| Formula | Symmetry | System | Functional | Remark | Result | measured |
|---|---|---|---|---|---|---|
| ZnLaSi | P4/nmm | - | revTPSS | - | formation enthalpy -0.37 eV/atom | - |
| ZnCuTiMg | F-43m | at 5 GPa | r2SCAN | - | atomic volume 14.4 A^3/atom | - |
| ScAgCuSi | F-43m | - | HSEsol | - | density of states N(E) averaged over approximately EF ± 0.2 eV 0.240 states/eV per atom; ⟨vF⟩ 9.250 10⁵ m/s | - |
| ZrIn2F6 | C2/m | - | PET-MAD-S 1.6 (machine-learned potential) | - | minimum optical phonon frequency ω_min at the Γ point (imaginary modes negative) 35.81 cm-1 | - |
| Ca2HgCuP2 | P-6m2 | - | PET-MAD-S 1.6 (machine-learned potential) | - | elastic constant C44 29.90 GPa; ν_VRH 0.324; longitudinal sound velocity vl (polycrystalline) 4.199 km s⁻¹; transverse acoustic velocity vT in polycrystalline form 2.142 km s⁻¹; Debye temperature from elastic constants 260.2 K | - |
| CdNaRbTe2 | I-4m2 | - | TPSS | - | formation enthalpy -0.82 eV/atom | - |
| Sn2HfS5Se | P3m1 | - | HSE06+D3(BJ) | - | me* 0.50 m_0 | - |
| Fe3V | Pm-3m | - | AM05+SOC | doubtful | density of states N(E) averaged over approximately EF ± 0.2 eV 1.334 states/eV per atom; largest atomic spin magnetic moment 1.834 μB; maximum absolute local orbital moment 0.069 μB | - |
| Ga2CuAuTe3Se | Cm | - | HISS | - | hole eff. mass (directional harmonic avg.) 0.175 m_0; mixing enthalpy with respect to I-42m AuCuGa2Te4 and I-42m AuCuGa2Se4 12.07 meV/atom | - |
| Pt4Mg3In5 | P-43m | - | r2SCAN | without LO-TO splitting | highest phonon wavenumber at q = 0 (without LO–TO splitting) 239 cm-1 | - |
| Al10TaW | P312 | - | PBEsol | - | bulk modulus 125 GPa | - |
| L12 Pd3Cr | - | -1.5% uniaxial strain along [001] | LDA | - | atomic volume 13.7 A^3/atom | - |
| SiO2 | C2 | +1.5% uniaxial strain along [100] | CHGNet 0.3.0 (machine-learned potential) | - | strain energy per atom 0.670 meV/atom; uniaxial normal stress (compression negative) 0.836 GPa | - |
| zircon-type VLuO4 | - | at 6 GPa | LDA | - | atomic volume 11.8 A^3/atom | VLuO4 (I41/amd) at ambient pressure: volume 12.80 Å³/atom (298 K, diffraction) |
| Ti2B | R-3m | - | r2SCAN | - | minimum optical phonon frequency ω_min at the Γ point (imaginary modes negative) 257.1 cm-1 | - |
| La3C | R-3m | on the lattice of Y3C | r2SCAN | - | resistivity–mean free path product in the basal plane 13.42 10⁻¹⁶ Ω m²; bulk resistivity × MFP, c direction 12.46 10⁻¹⁶ Ω m² | - |
| La2ZnSi | Pmc21 | - | r²SCAN+SOC | - | formation enthalpy -0.57 eV/atom | - |
| WTiSSe3 | P3m1 | - | rVV10 | - | atomic volume 21.3 A^3/atom | - |
| omega-Ti | - | - | optB88-vdW | - | calculated bandgap 0.00 eV | Ti (hexagonal): band gap 0 eV (a metal, no gap) |
| LuTiSbO6 | P312 | on the lattice of LuHfSbO6 | r²SCAN+D3(BJ) | - | static dielectric constant ε0 27.0 | - |
| 2H-SiC | P6_3mc | -4.5% uniaxial strain along [0001] | SevenNet-0 (machine-learned potential) | - | strain energy per atom 24.99 meV/atom; uniaxial normal stress (compression negative) -16.59 GPa | - |
| Ga4SiO8 | C2/m | +4.5% biaxial strain in the (001) plane, other dimensions held | PBEsol | - | static dielectric constant ε0 38.6 | - |
| W2BiAgO8 | I-4 | - | DD-r²SCANH+SOC | - | calculated direct band gap 3.886 eV | - |
| In2PSb | R3m | - | HSE06 | - | minimum optical phonon frequency ω_min at the Γ point (imaginary modes negative) 31.51 cm-1 | - |
| K2TeO4 | I4/mmm | on the lattice of Rb2TeO4 | HSE06 | - | calculated direct band gap 3.446 eV | - |
| CdHgC4N4S4 | I-4 | -3% uniaxial strain along [100] | LDA | - | atomic volume 17.7 A^3/atom | - |
| Al6CuIr | P4/mmm | - | rSCAN | - | calculated bandgap 0.00 eV | - |
| Ga2FeTe4 | P-42m | - | TM | not the ground state | magnetic moment 0.57 μB per atom | - |
| AgK5O2Po | P4/mmm | - | LDA | - | elastic constant C13 16.62 GPa; elastic constant C33 60.58 GPa; elastic constant C44 7.98 GPa; ν_VRH 0.303; longitudinal sound velocity vl (polycrystalline) 3.495 km s⁻¹; transverse acoustic velocity vT in polycrystalline form 1.859 km s⁻¹ | - |
| FeLaGe3 | I4mm | - | r2SCAN | - | minimum optical phonon frequency ω_min at the Γ point (imaginary modes negative) 99.05 cm-1 | - |
| Rh2Nb | Fd-3m | - | PBEsol | - | calculated bandgap 0.00 eV | - |
| Ca4N2ClI | P-6m2 | - | HSE06 | without LO-TO splitting | highest phonon wavenumber at q = 0 (without LO–TO splitting) 497 cm-1 | - |